First-principles data

Formula, Symmetry, System, Functional, Result, lab value
Nd2Al3Ge, Pmm2, -, r2SCAN+rVV10, heat of formation -0.66 eV atom⁻¹, -
Zr8C2O, C2/m, -, r2SCAN, net magnetization 0.00 μB per atom, -
RuTe7Se32, P1, (210) surface, r2SCAN+rVV10, surface energy 0.19 J m-2, -
BiSc3S6, P21/m, Sr-on-Bi substitution, the study of a defect in HSE06 (with r2SCAN's lattice and size correction), "donor ionisation energy EC − ED calculated with HSE06 1.91 eV; HSE06 acceptor ionisation energy of the defect, measured from the top of the valence band 0.50 eV; HSE06 energy separation between the deepest defect level and the nearest band edge 0.50 eV", -
Ge2P2S6, Pc, (010) surface, band alignment in G0W0 (on r2SCAN's bands), G0W0 ionization potential 6.90 eV; electron affinity χ of the lowest-energy surface from G_0W_0 3.62 eV, -
RbCu2TaSe4, Ama2, -, DD-r2SCANH with spin-orbit coupling, "DD-r²SCANH direct–fundamental gap difference Eg,dir − Eg 0.02 eV", -
HgCd4S5, R3m, interstitial N, r2SCAN+rVV10, binding energy of an extra nitrogen atom to the host lattice -3.27 eV; ΔV on adding one N atom 8.4 Å^3; change in the cell's net magnetic moment due to a single nitrogen interstitial 1 μ_B, -
La3YO6, R-3, -, HSE06, net magnetization 0.00 μB per atom, -
Ag2CdIn2S5, I-42d, -, r2SCAN, volume per atom 24.8 Å³/atom, -
CoB, Pnma, -, r2SCAN, volume per atom 7.5 Å³/atom, volume = 7.86 Å³/atom (diffraction)
RbBa2Bi5, Cmc21, H at an interstitial site, "r2SCAN+rVV10, against HSE06's band edges", "depth ΔE of the deepest defect level from the closer of Ec and Ev 0.06 eV; depth of the donor charge transition level from the CBM 0.21 eV; acceptor level position above Ev 0.06 eV; ΔE_form(H_i, q = +1) at the VBM 1.35 eV", -
Zr4BN2, C2/m, -, r2SCAN, heat of formation -1.34 eV atom⁻¹, -
Sn3GeTe4, R3m, -, HSE06, "theoretical smallest direct band-gap energy Eg,dir 0.33 eV; theoretical band gap with SOC 0.18 eV", -
HgCd5O6, C2/m, -, r2SCAN, ρ 8.96 g/cm^3; energy relative to competing phases 40 meV/atom; energy of cohesion 2.97 eV atom⁻¹, -
K2Sr3Br8, C2, -, r2SCAN, ρ 3.26 g/cm^3; energy relative to competing phases 36 meV/atom; energy of cohesion 3.63 eV atom⁻¹, -
Hf3Rh4, R-3, -, r2SCAN, net magnetization 0.00 μB per atom, -
Mn2Ge3O8, C2/m, -, r2SCAN+U, volume per atom 10.7 Å³/atom, -
KP3O8, P-3, (10-12) surface, r2SCAN, surface energy 0.49 J m-2, -
TaMnIr2, P4/mmm, -, r2SCAN, mean E_vac for a set of vacancies 1.85 eV, -
BiSb3Te6, R3m, -, a fit to the RPA's screening (on r2SCAN's bands), screening parameter 1.16 Å⁻¹, -
Ta2PtBe2, P4/mbm, (301) surface, r2SCAN, surface energy 3.17 J m-2, -
GaSiSe, R-3m, "neutral Se vacancy, Se-rich", r2SCAN+D4, formation energy E_f 3.39 eV, -
TlAgTe2, P4/nmm, -, r2SCAN+rVV10, compression modulus 35 GPa, -
HfMn6Sn6, P6/mmm, (0001) surface, RPBE, RPBE adsorption energy of CO -1.20 eV; RPBE adsorption energy of COOH -0.12 eV; CO adsorption energy minus COOH adsorption energy using the RPBE functional -1.08 eV, -